Compound & Space group & System & Functional & Result & lab value \\
\hline
cubic K2SiF6 & Fm-3m & - & DFT (PBE) & incompressibility 19 GPa & - \\
UReOs & Cmcm & - & r2SCAN meta-GGA & maximum local magnetic moment 1.83 Bohr magnetons; magnetization 0.40 T; absolute spin polarisation at the Fermi level 39 %; FM stabilisation energy against the most favourable competing order 18.1 meV per magnetic atom & - \\
TlCuMnS2 & Cc & transition: Néel & r2SCAN fit to orders & T_N^MF (total-energy mapping) 626 K; Weiss constant from a fit to ordered spin states -745 K; width of the magnon spectrum from mapping the energies of magnetic orders onto a spin model 65 meV; magnon velocity from energy mapping 29.3 km/s & - \\
Ba2Pd4Ag3In3 & Cmmm & - & r2SCAN meta-GGA & calculated Eg 0.00 eV & - \\
Li4Ca3Si2N6 & C2/m & - & HSE06 hybrid DFT & calculated smallest valence-to-conduction band separation at the same k-point 4.02 eV & - \\
YMn6Ge6 & P6/mmm & - & r2SCAN meta-GGA & calculated density 7.49 g/cm3; ΔE vs. competing phases 35 meV per atom; crystal binding energy relative to isolated atoms 3.88 eV/atom; electronic density of states at the Fermi level N(EF) 0.26 per eV per atom & - \\
Os2TiAl & Fm-3m & - & r2SCAN meta-GGA & E_form -0.66 eV/atom & - \\
pyrochlore Y2Ti2O7 & - & compare: structure & RPBE & V0 (RPBE) 12.20 Å³ per atom; ΔEf (RPBE) -3.143 eV/atom & volume 11.70 Å³/atom (293 K, diffraction), formation enthalpy -3870 kJ/mol (powder, 298.15 K, oxide melt solution calorimetry) \\
Sc4CSb2 & I4/mmm & without spin polarization & r2SCAN meta-GGA & shear modulus μ 48 GPa; elastic modulus (E) 121 GPa & - \\
LiCuMnF6 & P4_2nm & - & r2SCAN meta-GGA & net magnetization 0.00 μB/atom & - \\
thiospinel MgCr2S4 & - & transition: Curie & r2SCAN fit to orders, Monte Carlo & TC from Jij fitted to energies of spin configurations 100 K & - \\
Hg3Ga6S11 & P1 & - & r2SCAN meta-GGA & E_form -0.63 eV/atom & - \\
LiHSe & P4/nmm & - & r2SCAN+rVV10 & calculated density 2.65 g/cm3; ΔE vs. competing phases 40 meV per atom; crystal binding energy relative to isolated atoms 2.91 eV/atom & - \\
CrNbN2 & P-6m2 & - & DFT (PBE) & calculated Eg 0.00 eV & - \\
K3RuO4 & P-1 & - & r2SCAN meta-GGA & calculated Eg 0.60 eV & - \\
ZrCl2 & R3m & - & DFT (PBE) & E_form -1.72 eV/atom & ZrCl2 (phase not stated): formation enthalpy -502 kJ/mol (298.15 K) \\